At the DFT-PBEsol level, Cd1 Hg1 Mg2 S1 Te3 (Pmm2, orthorhombic) (remark: doubtful: it includes the strain energy of another functional's geometry) shows an E_mix (ref. CdHg3STe3 and CdMg3STe3, both Pmm2) of 21.16 meV atom⁻¹.
At the DFT-PBEsol level, Mg3 N8 Si4 Zn1 (P1, triclinic) shows an electron band mass of 0.35 m_0.
According to HSE06@PBE, the (0001) surface of lonsdaleite (carbon) (6.2 Å film, hydrogen-capped) has an ionization potential (IP) of 4.12 eV.
According to DFT-PBE, the (110) ordered Sc0.6Ga0.4N surface (I4/mmm, tetragonal) (6.6 Å film) has an electron affinity (EA) of 2.89 eV.
According to DFT-r2SCAN, the (10-10) Hf3 S3 Sb2 surface (P-62m, hexagonal) (12.5 Å film) has a WF of 4.50 eV.
At the HSE06+D3(BJ)-ATM level, lithium hydroxide (LiOH) (P4/nmm, tetragonal) shows a calculated max. energy gap near EF of 6.216 eV and a calculated HOMO-LUMO energy gap ΔEHL of 6.216 eV.
At the PET-MAD-S 1.6 (machine-learned potential) level, the (010) Al1 As1 Ga2 P2 surface (Cm, monoclinic) (3.9 Å film) shows a specific surface energy of 0.69 J/m^2.
At the RPBE level, SnSiGe4N8 (C2/m) (remark: doubtful: it includes the strain energy of another functional's geometry) shows an E_f of 0.21 eV/atom.
At the DFT-PBE level, the (11-20) Al2 N1 P1 surface (P3m1, trigonal) (3.5 Å film) shows a specific surface energy of 0.36 J/m^2.
At the PET-MAD-S 1.6 (machine-learned potential) level, Bi2 Se1 (P-3m1, trigonal) shows an E_f of -0.22 eV/atom.
According to DFT-PBEsol, the (110) chalcopyrite silver gallium selenide surface (8.4 Å film) has a calculated band gap Eg of 1.39 eV. In the lab, bulk AgGaSe2 (I-42d) shows a band gap of 1.77 eV (optical transmission edge).
According to DFT (LDA), a 2D slab of Mo1 Se1 Te1 (R3m, rhombohedral) (2 layers) (remark: doubtful) has an electron affinity (EA) of 4.92 eV.